Calculated properties

At the r2SCAN+rVV10 level, UO<sub>2</sub>Cl in C2/m shows a largest local moment of 0.87 μ_B, a saturation magnetisation μ_0M_s of 0.00 T and an energy advantage of parallel spin alignment over the best alternative arrangement of -13 meV per magnetic atom.
At the r2SCAN level, VRhO<sub>4</sub>H in P2/m (remark: the magnetic order is undecided) shows a largest local moment of 0.88 μ_B, a saturation magnetisation μ_0M_s of 0.19 T, an absolute spin polarisation at the Fermi level of 100 % and an energy advantage of parallel spin alignment over the best alternative arrangement of 0.0 meV per magnetic atom.
At the r2SCAN+rVV10 level, IrCs<sub>4</sub>O<sub>4</sub> in C2/m shows a largest local moment of 1.16 μ_B, a saturation magnetisation μ_0M_s of 0.00 T and an energy advantage of parallel spin alignment over the best alternative arrangement of -6 meV per magnetic atom.
At the PBE level, PtNiY<sub>2</sub>O<sub>6</sub> in P2<sub>1</sub>/c shows a largest local moment of 1.45 μ_B, a saturation magnetisation μ_0M_s of 0.20 T and an energy advantage of parallel spin alignment over the best alternative arrangement of 5 meV per magnetic atom.
At the PBE level, Co<sub>2</sub>MnB in Pnma shows a largest local moment of 2.60 μ_B, a saturation magnetisation μ_0M_s of 1.52 T, an absolute spin polarisation at the Fermi level of 21 % and an energy advantage of parallel spin alignment over the best alternative arrangement of 68 meV per magnetic atom.
In experiments on FeKO2 (Pbca), the ordered moment is 3.91 μB (for Fe). According to r2SCAN+U, FeKO<sub>2</sub> in P2<sub>1</sub>2<sub>1</sub>2<sub>1</sub> has a largest local moment of 3.67 μ_B, a saturation magnetisation μ_0M_s of 0.00 T and an energy advantage of parallel spin alignment over the best alternative arrangement of -329.4 meV per magnetic atom.
At the r2SCAN level, ReAg<sub>2</sub>F<sub>6</sub> in P-31m (remark: the magnetic order is undecided) shows a largest local moment of 1.48 μ_B, a saturation magnetisation μ_0M_s of 0.00 T and an energy advantage of parallel spin alignment over the best alternative arrangement of 0.0 meV per magnetic atom.
At the r2SCAN+U level, Na$_{2}$NiRhO$_{6}$ in C2/c shows a largest local moment of 1.03 μ_B, a saturation magnetisation μ_0M_s of 0.00 T and an energy advantage of parallel spin alignment over the best alternative arrangement of -50 meV per magnetic atom.